DFT results

monoclinic CaCo3As8O16 (space group P2, No. 3) was studied in r2SCAN+U, where its incompressibility equals 60 GPa.
normal spinel Mg2SnO4 was studied in DFT-r2SCAN, where its G-modulus equals 73 GPa and its elastic modulus (E) equals 190 GPa.
trigonal Ta12C11As2 (space group P-3m1, No. 164) was studied in DFT-r2SCAN, where its magnetic moment per atom equals 0.00 μB per atom.
Within DFT-r2SCAN, VNiPd (space group Pmmn) is found to have an incompressibility of 175 GPa.
monoclinic AcSiSe3 (space group P21/c, No. 14) was studied in r2SCAN+rVV10, where its G-modulus equals 21 GPa and its elastic modulus (E) equals 54 GPa.
tetragonal VW6Tl (space group P4/nmm, No. 129) was studied in DFT-r2SCAN, where its mass density equals 16.56 g/cc, its energy above the convex hull of competing phases equals 155 meV per atom, its atomization energy per atom equals 6.72 eV per atom and its total density of states (TDOS) at EF equals 0.52 per eV per atom.
3R-TaS2 was studied in vdW-DF3-opt2, where its magnetic moment per atom equals 0.00 μB per atom.
Within BEEF-vdW, Rh3Ga4 (space group P4/mmm) is found to have a mass density of 8.89 g/cc and a total density of states (TDOS) at EF of 0.51 per eV per atom.
Within r2SCAN+rVV10, Sr3AlN3 (space group C2/m) is found to have an incompressibility of 88 GPa.
the tetragonal Pd4Sb(110) surface (space group I4/m, No. 87) was studied in DFT-r2SCAN, where its γ_surf equals 1.30 J/m2.
V4B11 (space group P6/mmm) was studied in DFT-r2SCAN, where its calculated Eg equals 0.00 eV.
the tetragonal Li2PdAl(112) surface (space group P42/mmc, No. 131) was studied in RPA, on RPBE's structures, where its CO adsorption energy E_ads calculated within the random-phase approximation (RPA) equals -0.57 eV.
Within DFT-r2SCAN, monoclinic Ni3Sn4 (space group C2/m, No. 12) is found to have a cell volume per atom of 17.7 Å³/atom. Measurements on it find a volume of 17.86 Å³/atom (diffraction).
triclinic Na14Cd3Sb4O20 (space group P1, No. 1) was studied in DFT-r2SCAN, where its potential vs. Na metal for removing the least tightly bound Na atom equals 1.79 V, its partial atomic volume of the most easily extracted sodium atom equals 11.4 Å^3, its binding energy of the most weakly bound Na atom equals 1.79 eV, its change in total magnetization of the cell upon extraction of one sodium atom equals 1 μB and its onset potential for sodium extraction equals 1.79 V.
cubic CaBe31Te32 (space group P-43m, No. 215) was studied in DFT-HSE06, where its calculated Eg equals 2.70 eV.
Within DFT-r2SCAN, monoclinic Si41C39 (space group Cm, No. 8) is found to have an electronic contribution to the dielectric constant from r2SCAN of 6.84.